Computed values

Compound & Symmetry & Case & Method & Remark & Result & observed \\
\hline
Bi1 Cs1 S4 Si1 & No. 14 & - & r2SCAN+rVV10 & - & atomic volume 27.9 Å³/atom & volume = 27.98 Å³/atom (153 K, diffraction) \\
Ag1 In1 K1 & No. 63 & - & r2SCAN & - & G-modulus 13 GPa; modulus of elasticity in tension 35 GPa & - \\
Mn3 Si1 W2 & No. 194 & (11-20) slab & r2SCAN & - & work function φ 4.04 eV & - \\
Ru2 Si1 W1 & No. 139 & (301) slab & r2SCAN & perhaps lowered by a distortion & surface energy γ 1.48 J/m² & - \\